Calculations on tetragonal Rb2Li2SeTe (space group P4mm) with DFT (PBEsol) yield a bulk modulus K of 21 GPa.

Calculations on rhombohedral In2Al5As4P3 (space group R3m) ((0001)-plane biaxial strain: +0.5%) with DFT (r2SCAN) yield a calculated E_gap of 1.34 eV.

Calculations on orthorhombic Ca2IrRhN2 (space group Pmmm) with hybrid DFT (HSE06) yield a density of states N(E) averaged over approximately EF ± 0.4 eV of 0.271 states/eV per atom.

Calculations on monoclinic CaH4O2BrCl (space group Cm) with AM05 yield an average ε∞ of 2.418, a static refractive index n(0) averaged over directions of 1.555 and a lowest ω_opt(Γ) (< 0 if imaginary) of 41.27 cm-1.

With SOGGA, we obtain for tetragonal ZrTa7 (space group P4/mmm) a density of states N(E) averaged over approximately EF ± 0.2 eV of 1.481 states/eV per atom.

With rVV10, we obtain for triclinic AuGaSe2 (space group P1) a calculated density of 6.930 g cm⁻³, a mean nearest-neighbour distance of 2.450 angstrom, a unit-cell edge length a of 4.190 angstrom, a cell parameter along the b axis of 4.611 angstrom, a c of 5.295 angstrom and a mean distance between the selenium site and the 4 closest atoms of 2.760 angstrom.

When CaZrO3 (Pm-3m) is measured, the volume is 12.99 Å³/atom (diffraction). Calculations on rhombohedral calcium zirconate (space group R3c) with PET-OMAD-S (machine-learned potential) yield a volume per atom of 13.0 Å^3/atom.

Calculations on monoclinic Mg6Ga3Si2Ge (space group C2) with DFT (PBEsol) yield a density of states N(E) averaged over approximately EF ± 0.4 eV of 0.233 states/eV per atom.

With DFT (LDA), we obtain for Mn2OsSi (space group F-43m) (remark: not the ground state; doubtful: it includes the strain energy of another functional's geometry) a formation energy per atom of -0.04 eV atom⁻¹.

Calculations on HfCo2Cu (space group P4/mmm) (on the lattice of HfRh2Cu) with MACE-MPA-0 (machine-learned potential) (remark: without LO-TO splitting) yield a top zone-centre optical mode of 165 cm-1.

Calculations on tetragonal Cs2Li2SeTe (space group P4mm) with DFT (PBEsol) (remark: doubtful) yield an average electron effective mass of 0.58 m₀.

Calculations on trigonal Zr3S2Se4 (space group P-3m1) with optB86b-vdW yield a volume per atom of 24.2 Å^3/atom.

With DFT (PBEsol), we obtain for hexagonal Cu3Ag3Al2 (space group P-62m) (same cell size and shape as Au3Ag3Al2) a calculated E_gap of 0.00 eV.

Experiment gives ScN (Fm-3m) a = 4.505 Å (NaCl type) and a density of 4.21 g/cm³ (cubic, theoretical density). With hybrid DFT (HSE06), we obtain for rock salt scandium nitride a unit-cell edge length a of 4.489 angstrom, a calculated density of 4.330 g cm⁻³, a mean nearest-neighbour distance of 2.244 angstrom, a shortest N nearest-neighbour distance of 2.244 angstrom and a d_max from N to its first coordination shell of 2.244 angstrom.

Experiment gives unstrained WC (P-6m2) a band gap of 0 eV (a metal, no gap). With optPBE-vdW, we obtain for delta-tungsten carbide (uniaxial [0001] strain of +2.4%, laterally clamped) a calculated E_gap of 0.00 eV.

Calculations on orthorhombic AlB2P2As (space group Imm2) with N12 yield a bulk modulus K of 125 GPa.

Calculations on orthorhombic tin carbide (space group Imm2) with PBEsol+D3(BJ) yield a calculated E_gap of 0.00 eV.

With LDA+SOC, we obtain for GaAl3AsP2Sb (space group Amm2) (remark: doubtful: it includes the strain energy of another functional's geometry) an enthalpy of mixing ΔH_mix from the Amm2 end members GaAl3As3Sb and GaAl3P3Sb of -2.910 meV atom⁻¹.

Calculations on tetragonal Ti6FeRuRh4 (space group I4/mmm) with DFT (PBEsol) yield a volume per atom of 14.1 Å^3/atom.

Experiment gives unstrained TiO2 (phase not stated) a static permittivity of 100 (same at 1 MHz). Calculations on TiO2-II (space group Pbcn) (+5.4% shear strain between [001] and [100]) with DFT (PBEsol) yield a static dielectric constant ε0 of 74.8.

Calculations on monoclinic Sr2ZrTiO6 (space group C2/m) ((001)-plane biaxial strain: +0.8%) with DFT (PBEsol) yield a calculated E_gap of 2.63 eV.

With DFT (r2SCAN), we obtain for cubic Sn3As4 (space group P-43m) a calculated E_gap of 0.78 eV.

With DFT (r2SCAN), we obtain for tetragonal BeZnGe2Sb4 (space group I-4) a formation energy per atom of -0.02 eV atom⁻¹.

With DFT (LDA), we obtain for hexagonal Hf4ZnInN2 (space group P-6m2) a formation energy per atom of -1.26 eV atom⁻¹.

With PET-OMat-S (machine-learned potential), we obtain for rhombohedral Sn2Ge3SiN8 (space group R3m) a lowest ω_opt(Γ) (< 0 if imaginary) of 114.7 cm-1, an average κL at room temperature of 11.18 W/mK, a lattice thermal conductivity perpendicular to the c axis at room temperature of 10.98 W/mK, a lattice thermal conductivity in the c direction at room temperature of 11.56 W/mK and a Tr(κL)/3 at room temperature with zero isotopic mass variance of 11.59 W/mK.

With DFT (r2SCAN), we obtain for cubic La4C3 (space group I-43d) (remark: without LO-TO splitting) a top zone-centre optical mode of 454 cm-1.

Calculations on antiperovskite La3AlC with DFT (PBEsol) yield a volume per atom of 27.0 Å^3/atom.

With hybrid DFT (HSE06), we obtain for tetragonal MoAgNi2 (space group I-4m2) a calculated E_gap of 0.00 eV.

With PET-OMat-S (machine-learned potential), we obtain for Hf4W (space group I4/m) a single-crystal elastic constant C44 of 35.00 GPa, a Hill-averaged Poisson ratio of 0.358, an aggregate compressional wave velocity VP of 3.132 km s⁻¹, a shear sound speed (polycrystalline) of 1.473 km s⁻¹ and a θD from elastic constants of 178.6 K.

With hybrid DFT (HSE06), we obtain for delafossite copper indium oxide (-0.75% uniaxial strain parallel to [11-20]) a lowest ω_opt(Γ) (< 0 if imaginary) of 125.8 cm-1.

With DFT (LDA), we obtain for trigonal Ga5Al3Sb8 (space group P3m1) a volume per atom of 28.0 Å^3/atom.

Calculations on Hf2Ti2SSe7 (space group P3m1) (-1% biaxial strain in the (0001) plane) with r²SCAN+D3(BJ) yield a density of states N(E) averaged over approximately EF ± 0.4 eV of 0.193 states/eV per atom, a strain energy of 2.184 meV atom⁻¹ and a mean in-plane stress σ∥ (positive = tensile) of -1.470 GPa.